Simulation summary

Ti2Mn2Ir2GaSi (space group C222), spins parallel | SOGGA11 | N(E) within ~0.4 eV of E$_{F}$ 0.839 states/eV per atom | spin polarization P close to the Fermi level -33.75 % | highest spin magnetic moment among all atomic sites 0.406 μB
Ir$_{2}$FeHf$_{3}$ (space group P4/mmm), +1.2% biaxial strain in the (001) plane | GGA-PBEsol (remark: doubtful) | N(E) within ~0.2 eV of E$_{F}$ 0.643 states/eV per atom
PtCo$_{2}$ (space group P-3m1) | GGA-PBEsol | E$_{f}$ 0.02 eV/atom
CdMg$_{5}$ (space group Amm2) | HSE06 | volume per atom 22.3 Å³/atom
xenon (space group P6$_{3}$/mmc), at 4.5 GPa | HSE06+D3 | ΔV/V -41.97 %
AuAgCs$_{2}$S$_{2}$ (space group Pmma) | GGA-PBEsol | total energy with respect to the P-6m2 configuration with 0% unlike-atom pairs 4.320 meV per atom
copper(II) fluoride (space group Cmce) | r²SCAN+D3(BJ)+SOC (remark: not the ground state) | magnetic moment per atom 0.33 μB per atom
Si$_{3}$Ge$_{6}$C (space group R3m) | r²SCAN | N(E) within ~0.2 eV of E$_{F}$ 0.052 states/eV per atom
Al$_{3}$Ga$_{5}$Se$_{5}$S$_{3}$ (space group P3m1), at 6 GPa | r²SCAN+D3(BJ) | a 3.583 angstrom | lattice constant c 29.84 angstrom | crystal density 4.608 g/cm³ | mean nearest-neighbor separation 2.356 angstrom | smallest first-neighbour distance of aluminum 2.291 angstrom | longest Al bond length in the first coordination shell 2.515 angstrom
rhombohedral KNbO3 (space group R3m) | HSE06 | electron effective mass 0.82 m_e
Pd$_{2}$LiCs$_{3}$H$_{4}$ (space group Amm2) | vdW-DF3-opt1 | volume per atom 22.8 Å³/atom
MoLaN$_{2}$ (space group R-3m) | PBEsol+DMFT | largest lasting magnetic moment of any d shell in the paramagnetic regime 0.332 μB | highest instantaneous on-site magnetic moment of the d electrons 1.772 μB | quasiparticle mass renormalization 1.226
1T-niobium disulfide (space group P-3m1), -1.5% uniaxial strain along [0001], other dimensions held | GFN1-xTB (tight binding) | N(E) within ~0.2 eV of E$_{F}$ 1.118 states/eV per atom | average Fermi velocity 2.059 10⁵ m/s | E(ε) − E(0) 2.481 meV per atom | uniaxial stress σ (positive in tension) -3.443 GPa
Pd$_{2}$ZrMg (space group Cmmm) | mBEEF (remark: doubtful: it includes the strain energy of another functional's geometry) | E$_{f}$ -0.77 eV/atom
Nb3Co4Ge4 (space group Immm), on the lattice of Hf3Co4Ge4 | r²SCAN | computed band gap 0.00 eV
Bi$_{2}$Ge$_{3}$O$_{9}$ (space group P6$_{3}$/m), +1.5% biaxial strain in the (0001) plane | GGA-PBEsol | volume per atom 15.1 Å³/atom [measured: unstrained Bi2Ge3O9 (P63/m): volume 14.86 Å³/atom (diffraction)]
Al$_{2}$NbZr$_{3}$C$_{2}$ (space group P3m1) | HSE12 | N(E) within ~0.2 eV of E$_{F}$ 0.221 states/eV per atom
FeCsSb (space group P4/nmm) | GGA-PBEsol | computed band gap 0.00 eV
Ti$_{3}$HfSi$_{2}$Ge$_{2}$ (space group Pm) | PET-MAD-S 1.6 (machine-learned potential) | volume per atom 16.0 Å³/atom
MoSi2-type PdTi$_{2}$ | r²SCAN | volume per atom 16.0 Å³/atom [measured: volume 16.00 Å³/atom (diffraction)]
Pt$_{8}$Ti (space group I4/mmm), +0.5% uniaxial strain along [001] | r²SCAN | computed band gap 0.00 eV
PtO (space group F-43m) | r²SCAN | crystal density 11.99 g/cm³ | mean nearest-neighbor separation 2.117 angstrom | a 4.890 angstrom | shortest Pt nearest-neighbor distance 2.117 angstrom [measured: PtO (tetragonal, P42/mmc): density 14.1 g/cm³ (298 K)]
RuPt$_{5}$ (space group Cmmm) | GGA-PBEsol | volume per atom 14.7 Å³/atom
Rb2Al2BiAsH2 (space group Pm), -2.4% uniaxial strain along [010], other dimensions held | HSE06 | mean nearest-neighbor separation 2.164 angstrom | smallest first-neighbour distance of aluminum 1.655 angstrom | longest Al bond length in the first coordination shell 1.659 angstrom